DFT results

Calculations on CsW3O9 (P6/mmm) with GGA-PBEsol yield a lattice constant a of 7.423 Å, a lattice constant c of 3.826 Å, a density of 7.533 g/cm³, a mean distance to the nearest neighbour of 2.025 Å, a shortest distance from Cs to its first shell of neighbours of 3.330 Å and a longest distance from Cs to its first shell of neighbours of 4.176 Å.
With GGA-PBE, we obtain for PtNiSi2 (Pmc21) ((100) plane strained biaxially by +1.5%) a density of states within about 0.2 eV of the Fermi level of 0.267 states/eV per atom, an energy relative to the unstrained cell of 4.237 meV/atom and a mean in-plane stress, positive in tension of 3.369 GPa.
With SevenNet-l3i5 (machine-learned potential), we obtain for Bi2NClI2 (P-4m2) an energy of formation of 0.32 eV/atom.
Calculations on NbMoS4 (P-6m2) (uniaxial [11-20] strain of +1.5%) with PBE+D3(BJ) yield a volume of 18.1 Å³/atom.
Experiment gives LaAlO3 (Pm-3m) a = 3.79 Å (perovskite, cubic perovskite cell). Experiment gives LaAlO3 (rhombohedral perovskite, R-3c) a density of 6.51 g/cm³. Calculations on cubic lanthanum aluminum oxide with GGA-PBEsol yield a lattice constant a of 3.767 Å, a density of 6.643 g/cm³, a mean distance to the nearest neighbour of 2.040 Å, a shortest distance from La to its first shell of neighbours of 2.664 Å and a longest distance from La to its first shell of neighbours of 2.664 Å.
With GGA-PBEsol, we obtain for ferrous selenide (FeSe) (P63/mmc) a density of states within about 0.2 eV of the Fermi level of 1.057 states/eV per atom, a mean Fermi velocity of 2.844 10⁵ m/s, a spin polarisation near the Fermi level of -37.35 % and a largest spin moment on one atom of 1.799 μB.
Calculations on a sheet of WReS4 with GGA-PBEsol yield an energy of formation of -0.66 eV/atom.
Calculations on HfSn3O8 (P2) (in the unit cell of HfTi3O8) with GGA-PBE yield a mean distance to the nearest neighbour of 1.983 Å and a mean distance from the Sn site to its 6 nearest neighbours of 2.032 Å.
Calculations on HfWMo2N4 (P2/m) ((100) plane strained biaxially by +1%) with GGA-PBE yield a calculated band gap of 0.00 eV.
Calculations on MgCuZnO3 (P3m1) with GGA-PBE (remark: doubtful: it includes the strain energy of another functional's geometry) yield an energy of formation of -1.46 eV/atom.
With RPBE, we obtain for ordered W0.5Mo0.5N (P3m1) ((0001) plane strained biaxially by -3%) a calculated band gap of 0.00 eV.
Calculations on AlGa3O6 (Cm) with GGA-PBEsol yield an energy of formation of -2.26 eV/atom.
With GGA-PBE, we obtain for AgReS4 (I41/amd) (remark: doubtful) a mean electron mass of 2.04 m_e.
Calculations on AlAsS2Se2 (P-4) with HSE06@PBE yield a calculated smallest direct gap of 1.961 eV.
With GGA-PBEsol, we obtain for VNbO4 (P-421m) (-0.8% biaxial strain in the (110) plane) a lattice constant a of 4.667 Å, a lattice constant c of 5.848 Å, a density of 5.419 g/cm³, a mean distance to the nearest neighbour of 1.954 Å, a shortest distance from Nb to its first shell of neighbours of 1.951 Å and a longest distance from Nb to its first shell of neighbours of 2.039 Å.
With PET-OMat-S (machine-learned potential), we obtain for MnSb4 (C2/m) an elastic Debye temperature of 233.5 K.
As measured, unstrained Ta3S2 (Aem2) has a volume of 18.05 Å³/atom (diffraction). With CHGNet 0.3.0 (machine-learned potential), we obtain for Ta3S2 (Aem2) ((100) plane strained biaxially by -1.5%) a volume of 18.2 Å³/atom.
Experimentally, unstrained Te (P3121) has a band gap of 0.33 eV. With r²SCAN+D3(BJ), we obtain for t-tellurium ((0001) plane strained biaxially by -1.6%) a calculated band gap of 0.18 eV.
Experiment gives unstrained AgGaO2 (Pna21) a volume of 13.59 Å³/atom (293 K, diffraction). With PET-MAD-S 1.6+D3(BJ) (machine-learned potential), we obtain for 2H-silver gallate ((0001) plane strained biaxially by -1.2%) a volume of 11.6 Å³/atom.
Calculations on indium(II) telluride (InTe) (P-6m2) ((0001) plane strained biaxially by +0.75%) with PBE+D4 (remark: without LO-TO splitting) yield a top optical phonon of 200 cm-1.
With GGA-PBE, we obtain for a sheet of CaH2O2 an ionization energy of 4.90 eV.
With rev-vdW-DF2, we obtain for H2SeO3 (P1) (remark: doubtful) a hole mass (harmonic mean over directions) of 2.927 m_e.
Calculations on ordered Ge0.2Si0.8C (I-4) with GGA-PBEsol yield a bulk modulus of 214 GPa.
Calculations on Fe3Co5 (Amm2) with SevenNet-l3i5 (machine-learned potential) yield a shear modulus (Hill average) of 75.85 GPa and a Young's modulus (Hill average) of 200.2 GPa.
When HfMn2 (P63/mmc) is measured, a = 4.995, c = 8.213 Å (diffraction). With GGA-PBEsol, we obtain for HfMn2 (P63/mmc) a density of 11.86 g/cm³, a mean distance to the nearest neighbour of 2.528 Å, a lattice constant a of 4.824 Å, a lattice constant c of 8.010 Å and a mean distance from the Hf site to its 16 nearest neighbours of 2.873 Å.
Experimentally, unstrained GeO2 (rutile, P42/mnm) has a highest zone-centre phonon of 870 cm⁻¹ (B2g Raman). With WC, we obtain for rutile germanium oxide (uniaxial [100] strain of +0.8%) (remark: without LO-TO splitting) a top optical phonon of 807 cm-1.
With GGA-PBEsol, we obtain for Li2CaMgAsPO8 (P3) (remark: doubtful) a hole mass (harmonic mean over directions) of 6.748 m_e.
In experiments on unstrained CdS (phase not stated), the band gap is 2.4 eV (direct, bulk). Calculations on cadmium(II) sulfide (CdS) (P63/mmc) (uniaxial [11-20] strain of -1%) with HSE06@PBE yield a calculated band gap of 1.63 eV.
With PET-MAD-S 1.6 (machine-learned potential), we obtain for Hf2Nb2C3N (R3m) a volume of 11.7 Å³/atom.
Calculations on HfSiC2 (P3m1) with HSE06@PBE yield a calculated smallest direct gap of 1.995 eV.
Calculations on ordered TaGa0.5Al0.5 (Pmmm) ((001) plane strained biaxially by -1.5%) with DFT-LDA yield a density of states within about 0.2 eV of the Fermi level of 0.396 states/eV per atom and a mean Fermi velocity of 5.697 10⁵ m/s.
Measurements on Ti4AlN3 (P63/mmc) find a = 2.99, c = 23.37 Å and a density of 4.7 g/cm³ (413 MAX phase). With GGA-PBE, we obtain for Ti4AlN3 MAX phase a lattice constant a of 2.995 Å, a lattice constant c of 23.46 Å, a density of 4.745 g/cm³, a mean distance to the nearest neighbour of 2.186 Å, a shortest distance from Al to its first shell of neighbours of 2.835 Å and a longest distance from Al to its first shell of neighbours of 2.995 Å.